First-principles data

| formula | space group | system | lab value | functional | remark | result |
|---|---|---|---|---|---|---|
| Fe3Co2Pd | P4/mmm | - | - | PET-OMat-S (machine-learned potential) | - | polycrystalline shear modulus in the Voigt-Reuss-Hill approximation 68.64 GPa; Young's modulus (Voigt–Reuss–Hill average) 181.9 GPa; second-order elastic constant C11 231.9 GPa; second-order elastic constant C12 126.8 GPa; second-order elastic constant C13 152.3 GPa; second-order elastic constant C33 239.0 GPa |
| tetragonal SnTaPb2O6 | P4/mmm, No. 123 | - | - | MACE-MPA-0 (machine-learned potential) | - | polycrystalline shear modulus in the Voigt-Reuss-Hill approximation 40.61 GPa; Young's modulus (Voigt–Reuss–Hill average) 108.4 GPa; second-order elastic constant C11 223.4 GPa; second-order elastic constant C12 67.77 GPa; second-order elastic constant C13 61.52 GPa; second-order elastic constant C33 166.2 GPa |
| tetragonal ordered Sn0.5Ge0.25Si0.25 | P-4m2, No. 115 | - | - | DFT-LDA | - | polycrystalline shear modulus in the Voigt-Reuss-Hill approximation 40.20 GPa; Young's modulus (Voigt–Reuss–Hill average) 98.77 GPa; second-order elastic constant C11 119.9 GPa; second-order elastic constant C12 21.09 GPa; second-order elastic constant C13 40.95 GPa |
| hexagonal Hf3Si3N8 | P-6, No. 174 | - | - | MACE-MPA-0 (machine-learned potential) | - | polycrystalline shear modulus in the Voigt-Reuss-Hill approximation 18.59 GPa; Young's modulus (Voigt–Reuss–Hill average) 53.40 GPa; second-order elastic constant C11 166.2 GPa; second-order elastic constant C12 156.0 GPa; second-order elastic constant C13 91.55 GPa; second-order elastic constant C33 251.4 GPa |
| tetragonal ordered Sr0.5Ca0.5TaO3 | P4/mmm, No. 123 | - | - | SevenNet-0 (machine-learned potential) | - | polycrystalline shear modulus in the Voigt-Reuss-Hill approximation 59.01 GPa; Young's modulus (Voigt–Reuss–Hill average) 159.6 GPa; second-order elastic constant C11 351.6 GPa; second-order elastic constant C12 96.20 GPa; second-order elastic constant C13 93.76 GPa; second-order elastic constant C33 350.1 GPa |
| hexagonal Co6AlP4 | P-6m2, No. 187 | - | - | PET-OMat-S (machine-learned potential) | - | polycrystalline shear modulus in the Voigt-Reuss-Hill approximation 78.34 GPa; Young's modulus (Voigt–Reuss–Hill average) 208.6 GPa; second-order elastic constant C11 338.8 GPa; second-order elastic constant C12 140.9 GPa; second-order elastic constant C13 154.9 GPa; second-order elastic constant C33 281.8 GPa |
| hexagonal Pt3Ta3Ge2Si | P-6, No. 174 | - | - | MACE-MPA-0 (machine-learned potential) | - | polycrystalline shear modulus in the Voigt-Reuss-Hill approximation 57.56 GPa; Young's modulus (Voigt–Reuss–Hill average) 159.1 GPa; second-order elastic constant C11 275.4 GPa; second-order elastic constant C12 184.3 GPa; second-order elastic constant C13 207.2 GPa; second-order elastic constant C33 269.2 GPa |
| Hg5S4Te | I-4m2 | - | - | DFT-LDA | doubtful | polycrystalline shear modulus in the Voigt-Reuss-Hill approximation 11.60 GPa; Young's modulus (Voigt–Reuss–Hill average) 32.71 GPa; second-order elastic constant C11 86.53 GPa; second-order elastic constant C12 42.60 GPa; second-order elastic constant C13 54.62 GPa; second-order elastic constant C33 67.98 GPa |
| PtSTe | F-43m | - | - | DFT (PBEsol) | - | polycrystalline shear modulus in the Voigt-Reuss-Hill approximation 22.17 GPa; Young's modulus (Voigt–Reuss–Hill average) 57.35 GPa; second-order elastic constant C11 66.33 GPa; second-order elastic constant C12 36.28 GPa; second-order elastic constant C44 28.78 GPa |
| rhombohedral ordered MgGe0.5Sn0.5O3 | R3, No. 146 | - | - | rigid-ion Morse (force field) | - | polycrystalline shear modulus in the Voigt-Reuss-Hill approximation 78.97 GPa; Young's modulus (Voigt–Reuss–Hill average) 204.3 GPa; second-order elastic constant C11 328.5 GPa; second-order elastic constant C12 130.3 GPa; second-order elastic constant C13 85.15 GPa; second-order elastic constant C33 251.3 GPa |
| orthorhombic AlGa2N3 | Imm2, No. 44 | - | - | PET-OMat-S (machine-learned potential) | - | polycrystalline shear modulus in the Voigt-Reuss-Hill approximation 112.9 GPa; Young's modulus (Voigt–Reuss–Hill average) 278.9 GPa |
| α-cristobalite-like CO2 | P41212, No. 92 | - | CO2 (solid, Pa-3): Young's modulus 13.12 GPa (80 K) | DFT (PBEsol) | - | polycrystalline shear modulus in the Voigt-Reuss-Hill approximation 137.8 GPa; Young's modulus (Voigt–Reuss–Hill average) 306.6 GPa; second-order elastic constant C11 344.4 GPa; second-order elastic constant C12 24.39 GPa; second-order elastic constant C13 61.98 GPa |
| RuCo2NiSi8 | P2/m | - | - | SevenNet-l3i5 (machine-learned potential) | - | polycrystalline shear modulus in the Voigt-Reuss-Hill approximation 21.40 GPa; Young's modulus (Voigt–Reuss–Hill average) 61.49 GPa |
| CdSnSbBi | R3m | - | - | PET-OMAD-S (machine-learned potential) | - | polycrystalline shear modulus in the Voigt-Reuss-Hill approximation 9.75 GPa; Young's modulus (Voigt–Reuss–Hill average) 26.87 GPa; second-order elastic constant C11 64.15 GPa; second-order elastic constant C12 37.48 GPa; second-order elastic constant C13 21.48 GPa; second-order elastic constant C33 48.66 GPa |
| orthorhombic ordered Hf0.5Ti0.5NbO4 | Cmm2, No. 35 | - | - | MACE-MPA-0 (machine-learned potential) | - | polycrystalline shear modulus in the Voigt-Reuss-Hill approximation 73.77 GPa; Young's modulus (Voigt–Reuss–Hill average) 196.6 GPa |
| Ta | Im-3m | at 2 GPa | Ta (Im-3m) at ambient pressure: shear modulus 69 GPa (annealed), C11 260.9 GPa (single crystal, 300 K), C44 82.5 GPa (single crystal); Ta (bcc, Im-3m) at ambient pressure: Young's modulus 189 GPa, C12 154.5 GPa (298 K), Poisson's ratio 0.35 (soft annealed) | PET-MAD-S 1.6 (machine-learned potential) | - | polycrystalline shear modulus in the Voigt-Reuss-Hill approximation 36.83 GPa; Young's modulus (Voigt–Reuss–Hill average) 101.6 GPa; second-order elastic constant C11 172.0 GPa; second-order elastic constant C12 124.8 GPa; second-order elastic constant C44 49.66 GPa; Voigt-Reuss-Hill Poisson ratio ν_VRH 0.380 |